GW (G0W0@LDA) predicts that fluorite-type barium chloride has a theoretical Eg (direct) of 7.985 eV. GW (G0W0@PBE) predicts that cubic lithium zinc phosphide (LiZnP) (F-43m, no. 216) (at 6 gigapascals) has a theoretical Eg (direct) of 2.884 eV. Experimentally, BN (hexagonal layered, P63/mmc) has a smallest direct gap of 6.36 eV (film, 300 K, photocurrent excitation spectroscopy). GW (G0W0@PBEsol) gives cubic boron nitride ((111)-plane biaxial strain: +2%, cell clamped out of plane) a theoretical Eg (direct) of 10.62 eV. When unstrained BaS (NaCl structure, Fm-3m) is measured, the smallest direct gap is 3.94 eV (2 K, at X). HSE06 gives rock-salt BaS (Fm-3m) (+1% biaxial strain in the (001) plane) a theoretical Eg (direct) of 3.238 eV. PBEsol predicts that tetragonal TiSiC2 (P-4m2, no. 115) ((110)-plane biaxial strain: +2%, cell clamped out of plane) has a theoretical Eg (direct) of 0.320 eV. Measurements on InP (cubic (-43m), F-43m) at ambient pressure find a band gap of 1.35 eV. HSE06@PBE predicts that zinc-blende indium phosphide (F-43m, no. 216) (at 2 gigapascals) has a theoretical Eg (direct) of 1.523 eV. Experiment gives unstrained MgO (Fm-3m) a band gap of 7.7 eV (approximate). WC predicts that B1 magnesium oxide ((111) biaxial strain, ε = -1.2%) has a theoretical Eg (direct) of 4.760 eV. Experimentally, C (diamond, Fd-3m) at ambient pressure has a smallest direct gap of 7.3 eV. PBE0@PBE gives cubic carbon (C) (Fd-3m, no. 227) (at 8 gigapascals) a theoretical Eg (direct) of 7.691 eV.